orthorhombic Ta$_{3}$Ge$_{5}$ [Pmmm, #47] by DFT-PBE -> calculated band gap 0.0 eV
L10 NiFe [P4/mmm] by DFT-PBEsol -> volume per atom 11 Å3/atom [expt.: volume 11.49 Å³/atom (diffraction)]